First-principles data

According to AM05, monoclinic NbLuO$_{4}$ (001) in P2/c (10.5 Å slab) (remark: doubtful: it includes the strain energy of another functional's geometry) has a surface formation energy of 1.05 J m-2. At the PBEsol level, rhombohedral ordered Mg$_{0.5}$Cd$_{0.5}$Sn$_{0.5}$Ge$_{0.5}$O$_{3}$ in R3 shows a volumetric mass density of 6.417 g/cc, an average nearest-neighbor distance of 1.971 Å, a lattice constant a of 5.252 Å, a c lattice constant of 13.78 Å, a mean separation ⟨d⟩ between cadmium and its 3 closest neighbors of 2.167 Å and a mean separation ⟨d⟩ between magnesium and its 3 closest neighbors of 2.055 Å. According to PBEsol, rhombohedral CSi$_{3}$ (11$\bar{2}$0) in R3m (9.9 Å slab) has a surface formation energy of 0.97 J m-2. At the optB88-vdW level, the (110) surface of RuCoSi2 in P4/mmm (6.1 Å film) shows an electronic density of states near the Fermi level (within about 0.2 eV) of 0.407 states/eV per atom. At the PBE0@PBE level, rhombohedral HgBaO$_{2}$ (11$\bar{2}$0) in R$\bar{3}$m (6.3 Å slab) shows an E$_{vac}$ − E$_{CBM}$ of 1.46 eV. At the PBEsol level, a neutral W vacancy (site 2 of 2) in W3MoSi8 in Pmmm (24-atom cell, from the pure elements) (remark: doubtful: it includes the strain energy of another functional's geometry) shows a formation enthalpy of 3.47 eV. According to PBE, tetragonal ordered Sc$_{0.5}$In$_{0.5}$N in P4/mmm has a lattice constant a of 3.249 Å, a c lattice constant of 4.654 Å, a volumetric mass density of 6.349 g/cc, an average nearest-neighbor distance of 2.297 Å and a mean separation ⟨d⟩ between indium and its 6 closest neighbors of 2.307 Å. At the PBE level, a neutral carbon monovacancy (next to 3 Nb and 3 Ta) in monoclinic Nb$_{2}$Ta$_{2}$HfC$_{5}$ in Cm (relative to the pure elements, supercell of 30 atoms) shows a formation enthalpy of -0.10 eV. According to PBEsol, the (110) surface of L10 MnGa in P4/mmm (15.3 Å film) has an electronic density of states near the Fermi level (within about 0.2 eV) of 0.580 states/eV per atom, a spin polarization near the Fermi level of -27.20 % and a largest atomic spin magnetic moment of 3.448 Bohr magnetons. According to PBEsol, tetragonal CuO (101) in P4$_{2}$/mmc (5.0 Å slab) has an average nearest-neighbor distance of 1.837 Å, a film thickness t from the outermost nuclear positions of 3.507 Å and a closest atom–atom distance of 1.814 Å. At the PBE level, tetragonal ordered Si$_{0.5}$Sn$_{0.5}$ in I$\bar{4}$m2 shows an electronic density of states near the Fermi level (within about 0.4 eV) of 0.149 states/eV per atom. At the PET-OMAD-S (machine-learned potential) level, tetragonal Pb$_{4}$AuRh in I422 shows a formation energy of -0.05 eV atom⁻¹. According to RPBE, rock-salt ZnO in Fm-3m has a cell volume per atom of 10.4 A^3/atom. Measurements on ZnO (P63mc) find a volume of 11.90 Å³/atom (293 K, diffraction). According to vdW-DF-cx, tetragonal MgKSb (100) in P4/nmm (4.8 Å slab) has an E$_{vac}$ − E$_{CBM}$ of 1.36 eV. At the PBEsol level, monoclinic SnZnO$_{3}$ in C2/m shows a cell volume per atom of 12.8 A^3/atom. According to LDA (VWN), Ca4SnPbO8 in P2/m (remark: doubtful: it includes the strain energy of another functional's geometry) has a mixing energy relative to Ca$_{2}$PbO$_{4}$ and Ca$_{2}$SnO$_{4}$ in the Pbam structure of 3.413 meV/atom.